First-principles data

PBEsol run on PtAlGe (F-43m) finished: lowest optical-branch frequency at the BZ center (negative for an imaginary mode) = 169.5 cm-1
HSE06 run on L12 VPt₃, under uniaxial strain of +2% in the [111] direction, other dimensions fixed finished: average DOS within approximately ±0.2 eV of the Fermi level = 0.466 states/eV per atom, degree of spin polarisation around EF = 49.98 %, maximum local spin moment = 1.950 μ_B, strain energy per atom = 7.471 meV/atom, uniaxial stress (tension positive) = 7.941 GPa; vs observed: unstrained VPt3 (phase not stated): ordered moment 1 μB (for V, 1.7 K, atomically ordered)
PBEsol run on 9R-barium ruthenate, -3.6% uniaxial deformation along [112̄0] finished: strain energy per atom = 8.619 meV/atom, uniaxial stress (tension positive) = -5.786 GPa
r²SCAN run on Mo₂Sn₃Pb (Fmm2, #42) finished: volume per atom = 21 Å³ per atom
HSE06 run on Ti₆Si₂As (P6̄2m, #189) (remark: doubtful: it includes the strain energy of another functional's geometry) finished: enthalpy of formation = -0.8 eV/atom
PBEsol run on tantalum phosphide (I4₁md, #109), -1.6% uniaxial deformation along [110] finished: volume per atom = 15 Å³ per atom
GFN1-xTB (tight binding) run on Ga2AlP3 (P3m1), +1% biaxial strain in the (0001) plane finished: strain energy per atom = 2.030 meV/atom, mean in-plane stress σ∥ (positive = tensile) = 1.456 GPa
PBEsol+SOC run on YTiO (P4/nmm, #129) finished: average DOS within approximately ±0.2 eV of the Fermi level = 0.947 states/eV per atom
PBEsol run on Y₂PdNiAl₄ (Amm2, #38) finished: lowest optical-branch frequency at the BZ center (negative for an imaginary mode) = 116.4 cm-1, electron-phonon coupling strength λ = 0.301, electronic MFP λe (T = 300 K) = 7.274 nm
HSE06 run on CaBi2O6 (P-31m), +1% biaxial strain in the (0001) plane, other dimensions held (remark: without LO-TO splitting) finished: highest Γ-point phonon frequency = 588 cm-1
HSE06 run on AlB2-type vanadium diboride (P6/mmm, #191), +3% uniaxial deformation along [0001] finished: computed band-gap energy = 0.0 eV; vs observed: unstrained VB2 (P6/mmm): band gap 0 eV (a metal, no gap)
PBEsol run on Y₂Pt₃Zn (R3̄m, #166) finished: volume per atom = 18 Å³ per atom
PBEsol run on YInSe₂S (Cc, #9) finished: enthalpy of formation = -1.2 eV/atom
PET-OMat-S (machine-learned potential) run on InGa₂Al₂P₅ (R3m, #160) finished: lowest optical-branch frequency at the BZ center (negative for an imaginary mode) = 48.21 cm-1, direction-averaged lattice contribution to the thermal conductivity at 300 K = 29.18 W/(m·K), κph(300 K) perpendicular to the c axis = 36.09 W/(m·K), average lattice thermal conductivity of the isotopically pure crystal at 300 K = 29.76 W/(m·K)
PBEsol run on CaSiTeO₆ (P6̄c2, #188), under uniaxial strain of +4.5% in the [0001] direction, other dimensions fixed finished: static εr = 11
HSE06+D3 run on carbon dioxide (P4₂/mnm, #136), pressurized to 6 GPa finished: computed band-gap energy = 8.5 eV
PBEsol run on ZnCoB (P4/nmm, #129) finished: second-order elastic constant C33 = 324.7 GPa, second-order elastic constant C44 = 80.91 GPa, Drude plasma energy ħω_p averaged over directions = 4.015 eV, Drude plasma frequency for light polarized in the basal plane = 4.332 eV, Drude plasma energy ħω_p along the c axis = 3.290 eV, ρ0λ averaged over transport directions = 17.84 10⁻¹⁶ Ω m²
PBEsol run on Hg3Zn5S5Se3 (P3m1), -2.4% biaxial strain in the (0001) plane (remark: without LO-TO splitting) finished: highest Γ-point phonon frequency = 332 cm-1
HSE06 run on HgZnSSe (P6₃mc, #186) finished: computed minimum vertical band gap = 1.198 eV
PBEsol run on Ca4Al6O13 (I-43m) finished: enthalpy of formation = -3.1 eV/atom
r²SCAN+D3(BJ)-ATM run on cubic rhenium trioxide finished: average DOS within approximately ±0.2 eV of the Fermi level = 0.215 states/eV per atom, mean Fermi speed = 8.889 10⁵ m/s, Drude plasma energy ħω_p averaged over directions = 5.878 eV, ρ0λ averaged over transport directions = 12.98 10⁻¹⁶ Ω m²; vs observed: plasma energy 5.5 eV
vdW-DF3-opt1 run on Li₂AuAs (P6₃/mmc, #194) finished: enthalpy of formation = -0.6 eV/atom
PBEsol run on HfZrN (P3m1, #156) finished: enthalpy of formation = -1.3 eV/atom
SevenNet-0 (machine-learned potential) run on Ca₂AuCuP₂ (P6̄m2, #187), ε_biax = +1% in the (101̄0) plane, all other strains zero finished: lowest optical-branch frequency at the BZ center (negative for an imaginary mode) = 38.70 cm-1
HSE06 run on YCu₂Si₂ (I4/mmm, #139) finished: volume per atom = 16 Å³ per atom
PBEsol run on BaCd₂AuZn (I4mm, #107) finished: average DOS within approximately ±0.2 eV of the Fermi level = 0.604 states/eV per atom, Drude plasma energy ħω_p averaged over directions = 5.203 eV, Drude plasma frequency for light polarized in the basal plane = 5.288 eV, Drude plasma energy ħω_p along the c axis = 5.028 eV, ρ0λ averaged over transport directions = 12.31 10⁻¹⁶ Ω m², (ρλ)_ab = 11.49 10⁻¹⁶ Ω m²
HSE06 run on SrAg2O2 (P-3m1) finished: volume per atom = 16 Å³ per atom
HSE06 run on CoAlSi (P2₁/m, #11), pressurized to 6 GPa finished: computed band-gap energy = 0.0 eV
MS2 run on CuAu-I-type MnNi finished: enthalpy of formation = -0.2 eV/atom
DD-PBE0 run on ScYO₃ (R3̄, #148) finished: computed band-gap energy = 6.7 eV; vs observed: ScYO3 (phase not stated): band gap 5.8 eV (film, co-sputtered on Ge)
r²SCAN+SOC run on CsHgBiF₆ (P312, #149) finished: volume per atom = 23 Å³ per atom
HSE06 run on Mg₂Y (Fd3̄m, #227) finished: average DOS within approximately ±0.2 eV of the Fermi level = 0.734 states/eV per atom